Calculations on WNa3O4Cl (P4/nmm) (on the r2SCAN structure) with evGW0 yield a calculated band gap of 8.09 eV. With DFT (PBEsol), we obtain for tetragonal BiOI (P4/nmm) a V/N of 24.5 Å³ per atom. Experiment gives it a volume of 24.16 Å³/atom (diffraction). With DFT-LDA, we obtain for rutile FeF2 (P4_2/mnm) (remark: in its own antiferromagnetic order) a net magnetization of 0.00 μ_B/atom. As measured, FeF2 (amorphous) has a saturation moment per atom of 1.3 μB (film, approximate; saturated at high field, below 21 K, magnetization). With BLYP, we obtain for magnetite (Fe3O4) (Fd-3m) a spin contribution to the Fe magnetic moment of 3.41 μ_B. In the lab, it shows an ordered moment of 3.82 μB (for Fe, A site, polarized neutron diffraction). Calculations on α-CsCl (Pm-3m) with revTPSS (remark: without LO-TO splitting) yield a highest phonon wavenumber at q = 0 (without LO–TO splitting) of 87 cm^-1. Experiment gives CsCl (Pm-3m) a highest zone-centre phonon of 101 cm⁻¹ (film, far-infrared transmission). Calculations on HgTe (F-43m) with RPBE yield a shear modulus of a randomly oriented polycrystal of 12.5 GPa, an orientation-averaged Young's modulus of 32.7 GPa, a polycrystalline Poisson's ratio ν of 0.308, an elastic constant C11 of 38.0 GPa, an elastic constant C12 of 23.6 GPa and an elastic constant C13 of 23.6 GPa. As measured, HgTe (F-43m) has a shear modulus of 14.7 GPa, a Young's modulus of 39.4 GPa (290 K, Hill average from single-crystal stiffnesses), a Poisson's ratio of 0.344 (isotropic average of measured elastic constants), a C11 of 53.86 GPa (single crystal, 290 K, ultrasonic) and a C12 of 36.6 GPa (cubic). Calculations on zircon-type VLuO4 (I4_1/amd) with RPBE yield an a of 7.170 Å and a lattice parameter c of 6.310 Å. When it is measured, a = 7, c = 6.21 Å (ZrSiO4 type). Calculations on rock-salt CrN (Fm-3m) (on the r2SCAN structure) with RPA yield an atomisation energy per atom of 4.83 eV per atom. Measurements on it find a cohesive energy of 5.15 eV per atom (rock-salt).